DFT results

Q: What does DFT-HSE06 give for orthorhombic Be3SeS2 in Pmn2_1?
A: The formation energy is -1.10 eV per atom.

Task: estimate the DFT-r2SCAN result for Ca6MnCu22 in Fm-3m.
Answer: formation energy -0.08 eV per atom

Q: What does r2SCAN+rVV10 give for hexagonal NaCaSb in P-62m?
A: The formation energy is -0.96 eV per atom.

Task: estimate the DFT-r2SCAN result for orthorhombic LaSc4S6 in Cmcm.
Answer: formation energy -2.25 eV per atom

Q: What does r2SCAN+rVV10 give for trigonal SiP2O7NH3 in P3?
A: The formation energy is -1.96 eV per atom.

Task: estimate the DFT-r2SCAN result for rhombohedral Li13Zn4N7 in R3m.
Answer: formation energy -0.46 eV per atom

Q: What does r2SCAN+rVV10 give for triclinic Cs2HgBe11NiHf12Te12 in P1?
A: The formation energy is -0.68 eV per atom.

Q: What does DFT-r2SCAN give for tetragonal Sr2CdS2F2 in P4_2/nmc?
A: The formation energy is -2.73 eV per atom.

Q: What does DFT-r2SCAN give for cubic AcO in Fm-3m?
A: The formation energy is -2.79 eV per atom.

Task: estimate the DFT-r2SCAN result for tetragonal Rb2GeBr4 in P4_2/m.
Answer: formation energy -1.37 eV per atom

Q: What does DFT-r2SCAN give for cubic Zr6PtCd in Pm-3?
A: The formation energy is -0.33 eV per atom.

Task: estimate the r2SCAN+U result for tetragonal Rb3Li2GaMo4O16 in I-42d.
Answer: formation energy -2.16 eV per atom

Task: estimate the r2SCAN+rVV10 result for monoclinic BaHf9N12 in C2/m.
Answer: formation energy -1.87 eV per atom

Task: estimate the DFT-r2SCAN result for BaCaPd4Si4 in P4/mmm.
Answer: formation energy -0.74 eV per atom

Task: estimate the DFT-r2SCAN result for tetragonal Sr3BN3 in P4/mmm.
Answer: formation energy -1.11 eV per atom

Q: What does DFT-r2SCAN give for triclinic KMnW2O8 in P-1?
A: The formation energy is -2.29 eV per atom.

Measurements on PtCu3 (Pm-3m) find a formation enthalpy of -43.2 kJ/mol, or -0.112 eV per atom.
Task: estimate the DFT-r2SCAN result for cubic PtCu3 in I4_132.
Answer: formation energy -0.08 eV per atom

Q: What does DFT-r2SCAN give for tetragonal TiV2ReHg2 in P4/nmm?
A: The formation energy is -0.14 eV per atom.

Q: What does DFT-r2SCAN give for orthorhombic AcZr2N3 in Immm?
A: The formation energy is -1.70 eV per atom.

Task: estimate the DFT-r2SCAN result for hexagonal Hf2V3Si in P6_3/mmc.
Answer: formation energy -0.34 eV per atom

Task: estimate the DFT-r2SCAN result for Li3CuAl2O4F2 in R-3m.
Answer: formation energy -2.82 eV per atom

Task: estimate the DFT-r2SCAN result for CsRh10Al8Te2 in I4/mmm.
Answer: formation energy -1.03 eV per atom

Q: What does DFT-r2SCAN give for monoclinic YSc2Ge6SbTe12 in C2/m?
A: The formation energy is -0.52 eV per atom.

Task: estimate the DFT-r2SCAN result for monoclinic Li2BaSrGa2N4 in P2_1.
Answer: formation energy -0.68 eV per atom